[MACE-MPA-0 (machine-learned potential)] Be2Zn2STe3 (Cm), +2% biaxial strain in the (001) plane: volume = 24.2 Å3/atom
[DFT-PBE] monoclinic PdNi₃GeSi₃ (Pm, No. 6): volume = 13.3 Å3/atom
[DFT-PBEsol] rhombohedral ordered Ru₃Ge₀.₅Si₀.₅ (R3̄m, No. 166): volume = 13.5 Å3/atom
[PET-OMat-S (machine-learned potential)] AgCuCl2 (R-3m), at 8 GPa: volume = 16.9 Å3/atom
[WC] moissanite-6H (SiC): volume = 10.5 Å3/atom; vs experiment: volume = 10.36 Å³/atom (6-layer polytype, diffraction)
[DFT-PBEsol] antiperovskite Fe₃RhN (Pm3̄m, No. 221): volume = 10.8 Å3/atom
[PET-OMat-S (machine-learned potential)] tetragonal LaTaO₄ (P4̄m2, No. 115), 4.5 GPa: volume = 12.4 Å3/atom; vs experiment: LaTaO4 (Cmc21) at ambient pressure: volume = 13.72 Å³/atom (diffraction)
[DFT-PBEsol] fluorite-type PtSn₂ (Fm3̄m, No. 225): volume = 22.4 Å3/atom; vs experiment: volume = 22.19 Å³/atom (diffraction)
[PBE+D3(BJ)-ATM+SOC] trigonal HfTa (P3̄m1, No. 164): volume = 19.9 Å3/atom
[revPBE] rutile (TiO₂), +2% uniaxial deformation along [001]: volume = 10.9 Å3/atom; vs experiment: unstrained TiO2 (P42/mnm): volume = 10.38 Å³/atom (diffraction)
[DFT-PBE] Y2Al5In (I4/mmm): volume = 20.3 Å3/atom
[MACE-MPA-0 (machine-learned potential)] CuMnSeTe (Cm): volume = 20.4 Å3/atom
[MACE-MPA-0 (machine-learned potential)] HfSnO4 (F-43m): volume = 30.1 Å3/atom
[PET-OMat-S (machine-learned potential)] D019 Fe₃Sn (P6₃/mmc, No. 194), +1% biaxial strain parallel to (0001): volume = 14.1 Å3/atom; vs experiment: unstrained Fe3Sn (P63/mmc): volume = 13.98 Å³/atom (diffraction)
[DFT (r2SCAN)] orthorhombic HfSiO₄ (Cmmm, No. 65): volume = 10.1 Å3/atom; vs experiment: HfSiO4 (I41/amd): volume = 10.73 Å³/atom (diffraction)
[PET-OMat-S (machine-learned potential)] cubic Pd₃Al (Pm3̄m, No. 221): volume = 14.9 Å3/atom
[DFT (LDA)] NiSi2 (I4/mcm), +0.8% biaxial strain in the (001) plane: volume = 12.0 Å3/atom; vs experiment: unstrained NiSi2 (Fm-3m): volume = 13.17 Å³/atom (diffraction)
[MACE-MPA-0 (machine-learned potential)] hexagonal VSiC₂ (P6₃mc, No. 186), -0.75% uniaxial deformation along [11̄00]: volume = 11.1 Å3/atom
[DFT-PBE] tetragonal NiCuAl₂ (P4/mmm, No. 123), +4.5% biaxial strain parallel to (001): volume = 13.1 Å3/atom
[DFT-PBEsol] tetragonal InTe (I4/mcm, No. 140): volume = 30.4 Å3/atom; vs experiment: InTe (Fm-3m): volume = 29.22 Å³/atom (diffraction)
[MACE-MPA-0 (machine-learned potential)] tetragonal AgCuIn₂S₄ (I4̄, No. 82): volume = 23.6 Å3/atom
[DFT (LDA)] orthorhombic In₂Ga₂SeTe₃ (Fmm2, No. 42), 4.5 GPa: volume = 24.3 Å3/atom
[PET-OMat-S (machine-learned potential)] tetragonal WCrO₆ (P4mm, No. 99) (remark: doubtful: it relaxed to a cell whose proportions differ from the given one's by over 8%): volume = 13.5 Å3/atom
[SevenNet-0+D3(BJ) (machine-learned potential)] α-Mg₃Sb₂, -2% biaxial strain parallel to (101̄0): volume = 24.9 Å3/atom; vs experiment: unstrained Mg3Sb2 (P-3m1): volume = 26.18 Å³/atom (diffraction)